ordered CdSe0.25S0.25Te0.5 (space group P2/m); MACE-MPA-0 (machine-learned potential) (remark: without LO-TO splitting); maximum zone-center phonon frequency (no LO-TO splitting) 152 cm-1
ordered Sc0.75In0.25N (space group Pm-3m); mBJ; m_h* (harmonic average over directions) 0.611 m_e
InGa3N3Sb (space group Pmm2); PBE; mean atomic volume 16.1 Å3/atom
Ni7Zn3Ga4 (space group R3); PBE; magnetic moment 0.00 μB/atom
arsenic selenide (As2Se3) (space group C2/m), (100)-plane biaxial strain: +2%; PBE+D3(BJ); unit-cell edge length a 13.12 Å; cell parameter along the b axis 3.823 Å; c-axis lattice parameter 9.466 Å; density 5.451 g cm⁻³; nearest-neighbor distance averaged over all atoms 2.534 Å; shortest Se–X distance (X in the first shell) 2.454 Å [measured: As2Se3 (C2/m): a = 13.37, b = 3.73, c = 9.31 Å (powder, diffraction, on the paper's own axes); unstrained As2Se3 (amorphous): density = 4.62 g/cm³ (290 K)]
HfSSe, freestanding sheet, biaxially strained in plane by +2.25%; PBE; electron effective mass 0.44 m_e
PtNi3 (space group Pmmm), +2.4% uniaxial strain along [010]; MEAM (force field); mean atomic volume 12.0 Å3/atom
ordered Mg2Sn0.5Si0.5O4 (space group F-43m); RPBE; computed direct band gap 3.153 eV
matlockite (PbFCl) (space group P4/nmm), at 2 GPa; PBE0; computed direct band gap 5.383 eV [measured: PbFCl (P4/nmm) at ambient pressure: band gap = 5.2 eV (single crystal, reflection spectroscopy)]
MnNbAs2 (space group P-3m1), (0001)-plane biaxial strain: -1%; PBE (remark: doubtful: it relaxed to a cell whose proportions differ from the given one's by over 8%); magnetic moment 0.85 μB/atom
ordered Mg0.4Zn0.6S0.6Se0.4 (space group R3m); LDA; m_h* (harmonic average over directions) 0.404 m_e
ordered CuTe0.5Se0.5 (space group P-6m2), (0001)-plane biaxial strain: -2%; MACE-MPA-0 (machine-learned potential) (remark: doubtful: it relaxed to a cell whose proportions differ from the given one's by over 8%); total energy per atom referenced to zero strain 3.401 meV atom⁻¹; mean biaxial stress (tension positive) -1.434 GPa
PbCNi3 (space group Pm-3m); PBE; mean atomic volume 12.4 Å3/atom
ordered Ti2In0.5Al0.5N (space group P-6m2), (11-20)-plane biaxial strain: +1.2%; PET-OMAD-S (machine-learned potential); total energy per atom referenced to zero strain 3.435 meV atom⁻¹; mean biaxial stress (tension positive) 3.377 GPa
LuYIn4Ga2 (space group Pmm2), +2% biaxial strain in the (001) plane; SevenNet-0 (machine-learned potential); mean atomic volume 23.3 Å3/atom
AuSn3 (space group Pm-3m); AM05; average Fermi velocity 9.374 10⁵ m/s